When PbSi₃C₂Ge₂ in Cmm2, No. 35 is calculated with SCAN, the D(E) averaged from about 0.4 eV below to about 0.4 eV above EF is 0.272 states/eV per atom.
When SnGa in I4̄m2, No. 119 is calculated with r2SCAN meta-GGA, the D(E) averaged from about 0.4 eV below to about 0.4 eV above EF is 0.488 states/eV per atom.
When Si₂GeSn in Pmm2, No. 25 (under +2% of biaxial strain in the (001) plane ({001} on the underlying tetragonal axes)) is calculated with DFT-LDA, the cell parameter a is 4.104 Å, the cell parameter along the b axis is 4.130 Å and the unit-cell edge length c is 5.647 Å.
When a neutral oxygen interstitial defect in CaCsH₃ in R3̄m, No. 166 (under -1% of biaxial strain in the (111) plane (on the ordered crystal's own axes), 45-atom cell, from the pure elements) is calculated with MACE-MPA-0 (machine-learned potential), the defect formation enthalpy ΔHf is -4.04 eV.
When Bi₂Ca(001) surface in Cmcm, No. 63 (4.5 Å film) is calculated with DFT-LDA, the workfunction is 4.20 eV.
We ran DFT (PBE) on a neutral Nb vacancy in NbMn2Al in Fm-3m (32-atom cell) and found that its D(E) averaged from about 0.4 eV below to about 0.4 eV above EF is 0.749 states/eV per atom, its spin polarization near EF is -62.67 %, its M_tot per cell is 20.98 μ_B and its largest local magnetic moment (spin contribution) is 2.032 μ_B.
When a sheet of Sn₃ZrS₈ in C2/m, No. 12 (1 layer) is calculated with SevenNet-l3i5+D3(BJ) (machine-learned potential), the formation energy from the elements is -0.72 eV per atom.
In the lab, SiP2 (Pbam) shows an optical gap of 1.89 eV (300 K, optical absorption). When orthorhombic SiP₂ in Pbam, No. 55 is calculated with PBE+D3(BJ), the calculated bandgap energy is 0.60 eV.
We ran r2SCAN meta-GGA on a neutral helium interstitial defect in Au₂Th in P6/mmm, No. 191 (36-atom cell) and found that its largest atomic shift in the host crystal is 0.330 Å.
When the (11-20) surface of Cd2SSe in R3m (6.4 Å film) is calculated with WC, the E_vac − E_VBM is 5.79 eV.
When a silver-on-magnesium substitution (4-fold site) in Ti₃Mg₂O₈ in P6₃mc, No. 186 (1 in 4) is calculated with r2SCAN+rVV10, the calculated largest eigenvalue gap in the neighborhood of the Fermi level is 1.624 eV and the calculated energy separation between the highest filled and lowest empty states is 0.000 eV.
When TiHfO₄(010) surface in P2₁/m, No. 11 (3.6 Å film) is calculated with HSEsol (remark: doubtful: the cells may differ in a second way, such as a distortion that only some of them made, so their differences needn't come from the stated change), the E_vac − E_VBM is 8.97 eV.
We ran SevenNet-l3i5 (machine-learned potential) on VTi₅O₁₀ in Amm2, No. 38 and found that its Voigt–Reuss–Hill shear modulus is 47.38 GPa and its polycrystalline Young's modulus (Hill) is 128.6 GPa.
We ran revTPSS on a cobalt-on-iron substitution in L21 AlFe₂Ta (1 in 16) (remark: doubtful) and found that its M_tot per cell is 1 μ_B.
In experiments on SnO2 (P42/mnm), the volume is 11.97 Å³/atom (diffraction). When SnO₂ in P3₂21, No. 154 is calculated with DFT (PBEsol), the average volume per atom is 16.5 Å^3/atom.
When TiTa₂C₃(010) surface in Immm, No. 71 (8.9 Å film) is calculated with DFT (PBE), the surface energy γ is 1.54 J/m2.
When half-Heusler BiPdCe(110) surface (12.1 Å film) is calculated with DFT (PBE), the magnetization M is 0.33 μB per atom.
When the (100) surface of C54 TiSi2 in Fddd (4.8 Å film) is calculated with DFT-LDA, the surface energy γ is 2.34 J/m2.
We ran PET-MAD-S 1.6 (machine-learned potential) on a sheet of orthorhombic SnSe in Pnma, No. 62 (1 layer) (remark: doubtful: it includes the strain energy of another functional's geometry) and found that its formation energy from the elements is -0.35 eV per atom.
When SrHfO3 in Imma is calculated with MACE-MPA-0 (machine-learned potential), the average volume per atom is 13.9 Å^3/atom.
We ran DFT (PBEsol) on PdPtGeSi in Pmn2₁, No. 31 (remark: doubtful: it includes the strain energy of another functional's geometry) and found that its formation energy from the elements is -0.59 eV per atom.
In the lab, InTlSe2 (TlSe type, I4/mcm) shows a smallest direct gap of 1.36 eV (single crystal, forbidden direct transition, extrapolated to zero pressure, optical absorption). We ran HSE06 hybrid DFT on InTlSe₂(101) surface in I4/mcm, No. 140 (7.6 Å film) and found that its calculated minimum direct energy gap is 2.091 eV.
In the lab, bulk TiZrO4 (alloy, Pbcn) shows a band gap of 3.65 eV (diffuse reflectance at room temperature). We ran DFT-LDA on TiZrO₄(001) surface in P2/c, No. 13 (7.6 Å film) and found that its calculated minimum direct energy gap is 2.371 eV.
We ran DFT (PBEsol) on rock salt CsF(110) surface (17.1 Å film) and found that its E_vac − E_VBM is 5.20 eV.